DFT results

According to GGA-PBEsol, Li$_2$BiAsO$_6$ (C2) has an effective mass of electrons of 0.48 m_0.
At the r²SCAN level, the Ti-Cu compound TiCu$_2$ (P6/mmm) shows a lowest Γ-point phonon frequency excluding acoustic modes (imaginary reported as negative) of 80.46 cm⁻¹, a phonon resistivity ρ$_{ph}$ perpendicular to c at T = 300 K of 27.84 uOhm cm, a phonon-limited resistivity along the c axis at 300 K of 16.34 uOhm cm, a total EPC strength λ of 0.529 and a mean free path of electrons at 300 K of 4.379 nm.
At the r²SCAN level, Pb$_7$S$_5$Se$_2$ (R3m) shows an orientationally averaged effective hole mass (harmonic average) of 0.862 m_0.
At the GGA-PBEsol level, Mo3Sn (P4/mmm) shows a density of 10.33 g/cm3, a mean nearest-neighbour (NN) spacing of 2.772 Å, a cell length a of 4.422 Å, a c of 3.342 Å and an average Mo-site bond length (12 nearest neighbors) of 2.890 Å.
At the GGA-PBEsol level, Sn3HgSeTe3 (Amm2) (remark: without LO-TO splitting) shows a highest optical phonon frequency at Γ of 138 cm⁻¹.
According to LC-ωPBE, ordered In$_{0.75}$Ga$_{0.25}$As (P$\bar{4}$m2) ((110)-plane biaxial strain: +0.75%) has a calculated direct gap E$_g$,dir of 4.937 eV, an E$_{strain}$ of 1.009 meV/atom and an average in-plane stress (tensile positive) of 0.837 GPa. In experiments on unstrained In0.75Ga0.25As (alloy, F-43m), the band gap is 0.57 eV (12 K, band-to-band photoluminescence peak).
At the HSE level, NaBr$_3$ (sodium tribromide) (P$\bar{1}$) shows a density of 3.032 g/cm3, a mean nearest-neighbour (NN) spacing of 2.631 Å, a cell length a of 5.886 Å, a c of 7.606 Å and an average Na-site bond length (8 nearest neighbors) of 3.310 Å.
At the PET-MAD-S 1.6 (machine-learned potential) level, MgGa2GeN4 (I-4) shows a V/N of 11.5 A^3/atom.
At the r2SCAN+D3(BJ) level, In4TeSe2S (Cm) (-3% biaxial strain in the (100) plane) shows a lowest Γ-point phonon frequency excluding acoustic modes (imaginary reported as negative) of 39.67 cm⁻¹.
According to HSE, SrBiAsO$_6$ (P312) ((0001)-plane biaxial strain: +1.2%) has a calculated direct gap E$_g$,dir of 3.268 eV, an E$_{strain}$ of 3.804 meV/atom and an average in-plane stress (tensile positive) of 3.555 GPa.
According to r²SCAN, the Sc-Sn compound ScSn (Cmcm) has a density of 5.724 g/cm3, a mean nearest-neighbour (NN) spacing of 2.935 Å, a cell length a of 4.246 Å, a unit-cell parameter b of 10.82 Å, a c of 4.132 Å and an average Sn-site bond length (9 nearest neighbors) of 3.039 Å.
At the r²SCAN level, TeSeO6 (Pnn2) shows a calculated energy band gap of 1.85 eV.
At the evGW0@r2SCAN level, the tantalum iridium silicide TaIrSi (F$\bar{4}$3m) ((001)-plane biaxial strain: -0.75%) shows a calculated direct gap E$_g$,dir of 2.057 eV.
According to r²SCAN, ordered Cd$_{0.25}$Zn$_{0.75}$Se$_{0.25}$Te$_{0.75}$ (Amm2) (under biaxial strain of +1% in the (010) plane, other dimensions fixed) (remark: without LO-TO splitting) has a highest optical phonon frequency at Γ of 186 cm⁻¹.
At the HSE level, ordered CsPbICl$_{1.5}$Br$_{0.5}$ (Amm2) (+3.6% shear, axes [100] and [001]) shows a mean nearest-neighbour (NN) spacing of 3.130 Å, a shortest Br–neighbor distance in the first coordination shell of 3.033 Å and a distance from Br to its farthest first-shell neighbor of 3.033 Å.
At the GGA-PBEsol level, KPS3 (Immm) shows a V/N of 25.4 A^3/atom.